Simulation summary

compound & symmetry & case & method & remark & calculated widest gap near the Fermi level [eV] & calculated gap between filled and empty levels [eV] & experiment \\
\hline
KAgCdS2 & P2/c, no. 13 & neutral interstitial S (S_i), supercell size: 30 atoms & LDA & doubtful: it relaxed to a cell whose proportions differ from the given one's by over 8% & 1.849 & 1.849 & undoped KAgCdS2 (alloy, P-3m1): band gap = 1.92 eV (diffuse reflectance) \\